We ran DFT-PBEsol on Au1 Cl3 (P21/c) and found that its formation enthalpy is -0.32 eV/atom. Experimentally, it has a formation enthalpy of -118 kJ/mol (monoclinic, 298.15 K).

We ran r2SCAN, corrected for spin-orbit coupling on Zr2SnC MAX phase (P63/mmc) and found that its formation enthalpy is -0.88 eV/atom.

We ran revTPSS on alpha-CoI2 (remark: it relaxed far from the starting structure; in its own antiferromagnetic order) and found that its magnetization M is 0.00 μB per atom.

We ran PBE+D3 on B6P (R-3m) and found that its volume is 8.6 Å3/atom.

We ran HSE06 with spin-orbit coupling on zero-dimensional perovskite Cs4PbBr6 (geometry: r2SCAN-rVV10) and found that its calculated E_g is 3.95 eV. In the lab, it shows an optical gap of 3.9 eV (Pb2+ A-band transition energy).

We ran optB88-vdW on AlB2-type TbB2 and found that its volume is 12.3 Å3/atom. Measurements on TbB2 (P6/mmm) find a volume of 12.20 Å³/atom (diffraction).

We ran SCAN on Si and found that its C33 is 172 GPa, its C44 is 84.5 GPa and its C66 is 84.5 GPa. When it is measured, the C33 is 165.7 GPa (single crystal, literature standard; sample axes, axes 1 and 2 not cube axes) and the C44 is 79.62 GPa (cubic, single crystal, 298 K).

We ran PBE0 on sillenite-type Bi12SiO20 and found that its calculated E_g is 4.38 eV. In experiments on it, the band gap is 3.25 eV (298 K).

When rutile FeF2 (P42/mnm) is calculated with PBE0, the calculated lowest direct bandgap is 4.59 eV.

When matlockite-type BiOI (geometry: r2SCAN-rVV10) is calculated with CAM-B3LYP, the calculated lowest direct bandgap is 5.19 eV. Experimentally, it has a smallest direct gap of 1.94 eV (298 K, optical absorption).

We ran BEEF-vdW on wolframite-type MgWO4 (P2/c) and found that its K_0 is 129 GPa. Measurements on MgWO4 (P2/c) find a bulk modulus of 160 GPa (wolframite, powder, high-pressure x-ray diffraction).

When Mo3Sb7 (Im-3m) is calculated with B3LYP, the Mo spin moment is 0.00 Bohr magnetons.